Simulation summary

formula & symmetry & system & theory & remark & result & lab value \\
\hline
BeZnSi2As4 & I-4 & (100) surface & r2SCAN & - & surface energy 0.90 J m-2 & - \\
TiHfO₄ & P2₁2₁2 & compare: mixture & RPBE against the same mixture relaxed again & - & RPBE energy relative to the mixture of competing phases 47 meV/atom & - \\
InScS₃ & R3c & - & r²SCAN+rVV10 & - & V/N 21.6 Å^3/atom & - \\
Cd2BeO3 & Cmc21 & - & r²SCAN, from the elastic constants & - & longitudinal sound velocity vl (polycrystalline average) 5.48 km s⁻¹; shear-wave speed in the polycrystal 2.55 km s⁻¹; elastic Debye temperature 373 K & - \\
Bi₂SrSe₄ & R3̄m & - & rev-vdW-DF2 & - & magnetic moment per atom 0.00 Bohr magnetons per atom & - \\
ScPt6Sn & P4/mmm & - & r2SCAN & - & V/N 16.0 Å^3/atom & - \\
Sn₃SrTe₄ & P4/mmm & - & r²SCAN+rVV10 & - & G-modulus 20 GPa; E 51 GPa & - \\
NiMo₁₂Si₃ & Pmmm & - & r2SCAN & - & magnetic moment per atom 0.00 Bohr magnetons per atom & - \\
(021)-oriented SnTiTe₄ surface & Cmc2₁ & - & r²SCAN+rVV10 & - & surface energy 0.26 J m-2 & - \\
monoclinic Cu₂GeS₃ & Cc & - & DD-r²SCANH with spin-orbit coupling & - & DD-r²SCANH Eg(min. direct) − Eg(fundamental) 0.00 eV & - \\
HfCu₄Te₄ & P4̄3m & - & r2SCAN & - & static εr 10.1 & - \\
HgMgSe₂ & P4̄m2 & bands: hse06, direction: fastest, kelvin: 300, field: 100, length: 50, screening: 0.037 & ensemble Monte Carlo (on r²SCAN's valleys corrected by HSE06, with an input set by hand) & with an input chosen by hand & electron ⟨v⟩ over the first 50 nm travelled at F = 100 kV/cm 3.85 10⁷ cm/s; electron mobility parallel to the electric field (Monte Carlo) 1100 cm²/Vs & - \\
cubic Y2O3 & Ia-3 & (111) surface & r2SCAN & - & surface energy 1.07 J m-2 & Y2O3 (cubic, Ia-3): mean surface energy = 1.66 J/m² (surface enthalpy) \\
Sr3Al3NbSi2O14 & P321 & - & r²SCAN0 & - & V/N 12.6 Å^3/atom & - \\
MgBa₂As₂ & Ibam & - & Boltzmann equation in r²SCAN+rVV10 & - & off-diagonal share of the lattice thermal conductivity at room temperature from r2SCAN Boltzmann transport 8.19 %; ratio of the largest to the smallest principal lattice thermal conductivity at room temperature in r2SCAN with van der Waals interactions 1.58; lattice thermal conductivity along the least conductive direction at room temperature (dispersion-corrected r2SCAN) 1.30 W/m-K; mean fractional phonon linewidth ⟨Γ/ω⟩ at room temperature from vdW-corrected r²SCAN 2.4 %; mean κ_lat at room temperature obtained by solving the phonon Boltzmann equation with r2SCAN force constants 1.60 W/m-K & - \\
MgCu₂SiSe₃S & Cm & - & DD-r²SCANH with spin-orbit coupling & - & calculated energy band gap 2.47 eV & - \\
Nb3Se4 & P63/m & - & LDA & - & bulk modulus B0 92 GPa & - \\
CuGeAsTe & Pca2₁ & - & r²SCAN+rVV10, quasi-harmonic to first order & - & r²SCAN orientation-averaged coefficient of linear thermal expansion at room temperature 9.1 ppm/°C; mean linear CTE (300–1000 K, r2SCAN) 9.7 ppm/°C; average Grüneisen parameter at room temperature (r2SCAN) 1.07; αV BT (300 K, r²SCAN) 1.76 MPa/K; axial thermal expansivity along a at room temperature from r²SCAN 5.6 ppm/°C; linear thermal expansion coefficient along the b axis at room temperature (r2SCAN) 11.5 ppm/°C & - \\
Ca₂SF₂ & P3̄m1 & - & HSE06 & - & calculated direct gap Eg^dir 4.77 eV & - \\
YTaB4 & P6/mmm & - & r2SCAN & - & width of the spectral range with hyperbolic behavior 0.00 eV; C* 3; CIE L* 77; a* value 1; b* 3; smallest principal plasma frequency ħω_p 3.69 eV & - \\
(103)-oriented Cd₂GeS₄ surface & I4̄ & - & r2SCAN & may be polar & surface energy 0.59 J m-2 & - \\
BiPd & P2₁/c & - & PBEsol & - & V/N 20.8 Å^3/atom & BiPd (P63/mmc): volume = 22.04 Å³/atom (diffraction) \\
Sc2NCl2 & P-3m1 & - & rev-vdW-DF2 & - & theoretical density 3.41 g/cm3; energy relative to competing phases -48 meV/atom; electronic density of states at the Fermi level N(EF) 0.29 per eV per atom & - \\
Ga₂Sc₄O & Fd3̄m & - & r2SCAN & - & theoretical density 4.61 g/cm3; energy relative to competing phases 68 meV/atom; cohesive energy of the solid 4.84 eV per atom; electronic density of states at the Fermi level N(EF) 0.36 per eV per atom & - \\
Nd₂O₂Se & P3̄m1 & temperature: 300, mass of: Se, mass: 32.1 & Boltzmann equation in the hybrid HSE06, with Se's mass set to 32.1 & - & coherence fraction κC/κL at room temperature (HSE06 phonon BTE, one element's mass changed) 1.00 %; four-phonon scattering fraction for heat-carrying phonons at room temperature (BTE, HSE06, one element's mass changed) 4.0 %; phonon mean free path at 50% cumulative lattice thermal conductivity at room temperature (BTE, HSE06, one element's mass changed) 65.3 nm; lattice thermal conductivity along the a axis at room temperature from the Boltzmann transport equation using HSE06, with the mass of one element altered 13.47 W/m-K; b-axis lattice thermal conductivity κ_lat at room temperature with mass substitution on one element (HSE06, phonon BTE) 13.47 W/m-K; lattice thermal conductivity along the c axis at room temperature (BTE, HSE06) with the atomic mass of one element altered 9.94 W/m-K & - \\
YWN2 & Pnma & - & r²SCAN+rVV10 & - & MFP below which phonons contribute 50% of κ_lat at room temperature (r²SCAN, BTE) 57.8 nm; four-phonon scattering fraction for heat-carrying modes at room temperature from the Boltzmann transport equation with r2SCAN 2.8 % & - \\
SnBi₂Te₄ & R3̄m & temperature: 600, bands: hse06, doping: 20 & Boltzmann transport at a constant relaxation time (r²SCAN's bands fitted to HSE06's, with spin-orbit coupling) & - & power factor S²σ at optimal hole doping at 600 K for a relaxation time of 10 fs 52.1 μW/(cm K²); maximum p-type power factor along the best axis at 600 K (τ = 10 fs) 52.9 μW/(cm K²); p-type PF_best/PF_worst at 600 K and the optimal doping for the best axis 1.0 & - \\
Ho₂O₂S & P3̄m1 & temperature: 300 & Boltzmann equation in PET-OMat, on a structure that the potential relaxed and DFT didn't & - & relative coherence contribution to the lattice thermal conductivity at room temperature (BTE, machine-learned potential) 0.66 %; Γ_4ph/Γ_total of heat-carrying modes (300 K, BTE, ML potential) 5.2 %; phonon mean free path at which the normalized cumulative κL reaches 0.5 (BTE with an MLFF, T = 300 K) 46.8 nm; a-axis lattice thermal conductivity at room temperature (BTE, machine-learned potential) 15.08 W/m-K; κL along b at room temperature (BTE, MLIP) 15.08 W/m-K; lattice thermal conductivity κL in the c direction at room temperature from the phonon BTE with a machine learning interatomic potential 8.52 W/m-K & - \\
SnMg₂GeP₄ & I4̄ & - & the Bethe-Salpeter equation for an X-ray absorption spectrum (on r²SCAN's bands) & - & σ_abs at the first P K-edge XAS peak (BSE) 0.26 Mb & - \\
(100)-oriented rock-salt SrTe surface & Fm3̄m & - & r²SCAN+rVV10 & - & surface energy 0.43 J m-2 & - \\
MnFe2Co3 & P-3m1 & (10-13) surface & r2SCAN & - & surface energy 2.82 J m-2 & - \\
CaYO₄B & Pnma & - & HSE06 & - & calculated energy band gap 6.07 eV & - \\